We ran r²SCAN+rVV10 on CuAlBr4 (space group P-42c) (at 300 K) and found that its 50% thermal conductivity accumulation frequency is 26 cm^-1 and its 90% thermal conductivity accumulation frequency is 55 cm^-1.
We ran r²SCAN + SOC on mobile electrons in tetragonal Ag2CdI4 (space group I-42m) and found that its 600 K Seebeck coefficient when doped to 1e+18 carriers per cubic centimeter is -417 μV/K, its 600 K Seebeck coefficient when doped to 1e+19 carriers per cubic centimeter is -226 μV/K and its 600 K Seebeck coefficient when doped to 1e+20 carriers per cubic centimeter is -80 μV/K.
When Ba2Bi2O2Te3 (space group C2/m) is calculated with r²SCAN+rVV10 and r²SCAN, the dominant Raman mode frequency is 58 cm^-1, the percent of the area under the Raman spectrum due to the strongest band is 22, the Raman efficiency dS/dΩ of the most intense line is 9500 ×10⁻⁹ per cm per sr, the spectrally integrated Raman efficiency (all bands) is 43000 ×10⁻⁹ per cm per sr and the average high-frequency dielectric constant ε∞ is 10.43.
When Er2Si2O7 (space group P21/c) (T = 300 K) is calculated with r2SCAN, the κph ∥ a is 6.1 W m⁻¹ K⁻¹, the lattice thermal conductivity along the b axis is 5.6 W m⁻¹ K⁻¹ and the lattice thermal conductivity along the c axis is 6.5 W m⁻¹ K⁻¹. Measurements on Er2Si2O7 (C2/m) find a thermal conductivity of 4.6 W/(m K) (polycrystal, 295 K, steady-state thermoreflectance).
When Rb2FeF5 (space group Pnma) is calculated with r²SCAN+U, the average on-site IFC (Rb) is 41 N/m, the average on-site IFC (Fe) is 343 N/m and the average on-site IFC (F) is 98 N/m.
We ran r2SCAN on ordered PbZr0.2Ti0.8O3 (space group Cmm2) and found that its Pb-projected mean phonon frequency is 75 cm^-1, its Zr-projected mean phonon frequency is 226 cm^-1, its Ti-projected mean phonon frequency is 322 cm^-1 and its O-projected mean phonon frequency is 379 cm^-1.
When TiRhSn (space group Cm) (T = 600 K) is calculated with r2SCAN, the 50% thermal conductivity accumulation frequency is 59 cm^-1 and the 90% thermal conductivity accumulation frequency is 129 cm^-1.
We ran HSE06 + SOC on hole transport in KSb4F13 (space group I4/m) (remark: The holes are so heavy that they may hop rather than move in bands, which the calculation assumes) and found that its 300 K Seebeck coefficient when doped to 1e+18 carriers per cubic centimeter is 713 μV/K, its 300 K Seebeck coefficient when doped to 1e+19 carriers per cubic centimeter is 515 μV/K, its 300 K Seebeck coefficient when doped to 1e+20 carriers per cubic centimeter is 317 μV/K and its 300 K Seebeck coefficient when doped to 1e+21 carriers per cubic centimeter is 125 μV/K.
We ran r²SCAN + SOC on BaSnO2 (space group P21/c) and found that its Seebeck coefficient S of the undoped material in its most conductive direction at 900 K is -308 μV/K, its intrinsic Seebeck coefficient along the second most conductive axis at 900 K is -923 μV/K and its Seebeck coeff. (intrinsic, 3rd most conductive direction, 900 K) is 786 μV/K.
We ran r2SCAN on M'-YTaO4 and found that its average LO phonon energy is 73 meV.
When hole transport in Ba2GeSe2S2 (space group P21/m) is calculated with HSE06 + SOC, the largest ratio of power factor to scattering time at 300 K is 5.2 ×10¹⁰ W/(m K² s), the largest ratio of power factor to scattering time at 600 K is 12 ×10¹⁰ W/(m K² s) and the largest ratio of power factor to scattering time at 900 K is 16 ×10¹⁰ W/(m K² s).
We ran HSE06 on mobile electrons in TlDySe2 (space group R-3m) and found that its 900 K Seebeck coefficient when doped to 1e+18 carriers per cubic centimeter is -764 μV/K, its 900 K Seebeck coefficient when doped to 1e+19 carriers per cubic centimeter is -566 μV/K, its 900 K Seebeck coefficient when doped to 1e+20 carriers per cubic centimeter is -368 μV/K and its 900 K Seebeck coefficient when doped to 1e+21 carriers per cubic centimeter is -180 μV/K.